Calculated properties

DFT (LDA) run on monoclinic Zr3Ge3N8 (space group C2, #5), substitutional Ga impurity at the Ge site (Ga(Ge)) (site 2 of 2), 1 in 6 finished: calculated widest gap near the Fermi level = 1.597 eV, calculated gap between filled and empty levels = 0.000 eV
DFT-PBE run on orthorhombic HfSiO4 (space group Cmmm, #65), neutral vacant O site (Va(O)) (next to 1 Hf and 2 Si), 24-atom cell finished: calculated widest gap near the Fermi level = 1.929 eV, calculated gap between filled and empty levels = 0.255 eV [expt.: undoped HfSiO4 (amorphous): band gap = 6.0 eV]
HSE06@PBE run on γ-P3N5 (space group Imm2, #44) finished: calculated widest gap near the Fermi level = 4.113 eV, calculated gap between filled and empty levels = 4.113 eV [expt.: P3N5 (amorphous): optical gap = 5.1 eV (film, approximate value)]
DFT-PBE run on trigonal Cd3S2Se (space group P31m, #157), neutral vacant S site (Va(S)) (site 2 of 2), 36-atom cell finished: calculated widest gap near the Fermi level = 1.541 eV, calculated gap between filled and empty levels = 1.541 eV
DFT-HSE06 run on hexagonal WMoSe4 (space group P-6m2, #187), substitutional Ta impurity at the W site (Ta(W)), 1 in 4 finished: calculated widest gap near the Fermi level = 0.886 eV, calculated gap between filled and empty levels = 0.000 eV [expt.: Mo0.5W0.5Se2 (monolayer, P63/mmc): optical gap = 1.57 eV (monolayer, 300 K, photoluminescence)]
DFT-HSE06 run on ZnAl2O4 spinel (space group Fd-3m, #227) finished: calculated widest gap near the Fermi level = 6.169 eV, calculated gap between filled and empty levels = 6.169 eV
PBE0 run on monoclinic HfTiO4 (space group Cm, #8), substitutional N impurity at the O site (N(O)) (next to 1 Hf and 2 Ti), 12.5% N (remark: doubtful) finished: calculated widest gap near the Fermi level = 2.995 eV [expt.: HfTiO4 (orthorhombic, Pbcn): optical gap = 3.42 eV (nanostructure, nanocrystalline sputtered film, allowed indirect transition, optical transmission)]
PBE0 run on rhombohedral HfZrNi2Sn2 (space group R3m, #160) finished: calculated widest gap near the Fermi level = 1.252 eV, calculated gap between filled and empty levels = 1.252 eV
PBE0@PBE run on beta-GaN, substitutional As impurity at the N site (As(N)), 1 in 27 finished: calculated widest gap near the Fermi level = 2.822 eV, calculated gap between filled and empty levels = 2.822 eV [expt.: undoped GaN (zincblende, F-43m): band gap = 3.3 eV (low temperature)]
mBJ run on trigonal Ge3Si (space group P3m1, #156) finished: calculated widest gap near the Fermi level = 0.685 eV, calculated gap between filled and empty levels = 0.685 eV
PBE0@PBE run on tetragonal RbTlO (space group P4/nmm, #129), substitutional N impurity at the O site (N(O)), 1 in 8 finished: calculated widest gap near the Fermi level = 1.976 eV, calculated gap between filled and empty levels = 1.976 eV, largest spin moment on one atom = 0.261 μB
HSE06@PBE run on γ-Mg2GeO4, neutral vacant O site (Va(O)), 28-atom cell finished: calculated widest gap near the Fermi level = 3.397 eV, calculated gap between filled and empty levels = 3.397 eV [expt.: Mg2GeO4 (spinel, Fd-3m): optical gap = 5.1 eV (film, spectroscopic ellipsometry)]
HSE06@PBE run on orthorhombic BaCl2 (space group Pnma, #62) finished: calculated widest gap near the Fermi level = 6.320 eV, calculated gap between filled and empty levels = 6.320 eV
DFT-PBEsol run on monoclinic MgZnO2 (space group C2/m, #12), neutral vacant O site (Va(O)) (next to 4 Mg and 2 Zn), 24-atom cell finished: calculated widest gap near the Fermi level = 1.332 eV, calculated gap between filled and empty levels = 1.332 eV [expt.: Mg0.5Zn0.5O (alloy): band gap = 4.5 eV (film, metastable solid solution)]
DFT (LDA) run on chalcopyrite CuAlS2 (space group I-42d), Si substituting for Al, 1 in 8 finished: calculated widest gap near the Fermi level = 1.250 eV, calculated gap between filled and empty levels = 0.000 eV [expt.: undoped CuAlS2 (chalcopyrite, I-42d): band gap = 3.5 eV (direct)]
PBE0 run on Li3BN2 (space group I41/amd) finished: calculated widest gap near the Fermi level = 5.274 eV, calculated gap between filled and empty levels = 5.274 eV
DFT (LDA) run on GeSi5N8 (space group Pm) finished: calculated widest gap near the Fermi level = 3.889 eV, calculated gap between filled and empty levels = 3.889 eV
DFT-r2SCAN run on orthorhombic LaAlO3 (space group Imma, #74) finished: calculated widest gap near the Fermi level = 4.240 eV, calculated gap between filled and empty levels = 4.240 eV [expt.: LaAlO3 (perovskite): band gap = 5.6 eV (d-state bandgap)]
HSE03 run on monoclinic In2GeSiO7 (space group Cm, #8), substitutional Hg impurity at the In site (Hg(In)), 1 in 8 finished: calculated widest gap near the Fermi level = 2.490 eV, calculated gap between filled and empty levels = 0.743 eV, net spin moment of the cell = 1 μB, largest spin moment on one atom = 0.190 μB
HSE06@PBE run on rhombohedral GaAlSbAs (space group R3m, #160) finished: calculated widest gap near the Fermi level = 0.989 eV, calculated gap between filled and empty levels = 0.989 eV
DFT-HSE06 run on orthorhombic ZrTiO4 (space group Pmc2_1, #26) finished: calculated widest gap near the Fermi level = 4.312 eV, calculated gap between filled and empty levels = 4.312 eV [expt.: ZrTiO4 (alloy, Pbcn): band gap = 3.65 eV (diffuse reflectance at room temperature)]
PBE0@PBE run on trigonal Al8Se5S3 (space group P3m1, #156) finished: calculated widest gap near the Fermi level = 2.607 eV, calculated gap between filled and empty levels = 2.607 eV
GFN1-xTB (tight binding) run on zinc-blende SiGe finished: calculated widest gap near the Fermi level = 0.330 eV, calculated gap between filled and empty levels = 0.330 eV [expt.: Si0.5Ge0.5 (alloy, amorphous): optical gap = 1.45 eV (film, hydrogenated a-Si,Ge:H, about 50 at.% Ge, glow discharge, Tauc plot)]
DFT-r2SCAN run on Sc2GaN3 (space group P-3m1), Al substituting for Ga, 1 in 4 finished: calculated widest gap near the Fermi level = 1.088 eV, calculated gap between filled and empty levels = 1.088 eV
HSE06@PBE run on Zn3SSe2 (space group P3m1) finished: calculated widest gap near the Fermi level = 2.519 eV, calculated gap between filled and empty levels = 2.519 eV
revPBE+D3(BJ) run on ZnSb2O4 (space group P42/mbc), Cd substituting for Zn, 1 in 4 finished: calculated widest gap near the Fermi level = 2.469 eV, calculated gap between filled and empty levels = 2.469 eV
DFT (LDA) run on monoclinic GeSi2N4 (space group P2_1/m, #11) finished: calculated widest gap near the Fermi level = 3.329 eV, calculated gap between filled and empty levels = 3.329 eV
DFT-HSE06 run on InGaSe2 (space group P-3m1), under -1.2% of biaxial strain in the (0001) plane finished: calculated widest gap near the Fermi level = 1.529 eV, calculated gap between filled and empty levels = 1.529 eV
DFT-PBE run on polar orthorhombic ZrO2 finished: calculated widest gap near the Fermi level = 3.925 eV, calculated gap between filled and empty levels = 3.925 eV [expt.: ZrO2 (phase not stated): band gap = 5.8 eV (gate oxide)]
PBE0 run on nevskite (BiSe) (space group P-3m1, #164), substitutional Sb impurity at the Bi site (Sb(Bi)) (site 2 of 3), 16.7% Sb finished: calculated widest gap near the Fermi level = 0.707 eV, calculated gap between filled and empty levels = 0.707 eV
DFT-HSE06 run on wurtzite BN, neutral N self-interstitial (N(i)), 36-atom cell finished: calculated widest gap near the Fermi level = 3.005 eV, calculated gap between filled and empty levels = 1.234 eV, net spin moment of the cell = 1 μB, largest spin moment on one atom = 0.331 μB [expt.: undoped BN (hexagonal, P63/mmc): band gap = 5.8 eV (direct)]
DFT-PBEsol run on tetragonal Ga2S2Te (space group I4_1md, #109), neutral Cu interstitial (Cu(i)), 30-atom cell finished: calculated widest gap near the Fermi level = 1.526 eV, calculated gap between filled and empty levels = 0.000 eV